We ran RPBE on Zr3TiN4 in R-3m (compare: mixture) and found that its volume calculated with the RPBE functional is 11.69 Å3/atom and its ΔE_f (RPBE) is -1.510 eV atom⁻¹.
When strontium vanadium oxide (SrVO3) in P4/mbm, No. 127 is calculated with r²SCAN+U, the ΔE_f is -2.95 eV atom⁻¹.
We ran DFT-HSE06 on a neutral O monovacancy in cristobalite-type BAsO4 in I-4, No. 82 (O-rich regime) and found that its defect formation enthalpy ΔH_f is 2.67 eV.
We ran DFT-r2SCAN on zirconium nickel silicide (ZrNi2Si2) in P4/nmm, No. 129 (spin-restricted) and found that its average volume per atom is 13.5 Å3/atom. In the lab, ZrNi2Si2 (I4/mmm) shows a volume of 13.61 Å³/atom (diffraction).